Computed values

PET-OMat-S+D3(BJ) (machine-learned potential) run on ordered Hg0.2Zn0.8Se0.4Te0.6 (#160), uniaxial strain ε = +2.4% along [11-20] finished: energy difference ΔE with respect to the unstrained lattice = 2.358 meV per atom, uniaxial stress (+ tensile, − compressive) = 1.148 GPa
HSE06+D3(BJ) run on TaO2 (#164) finished: calculated E_gap = 0.00 eV; vs measured: TaO2 (P42/mnm): band gap = 0.3 eV (film, spectroscopic ellipsometry)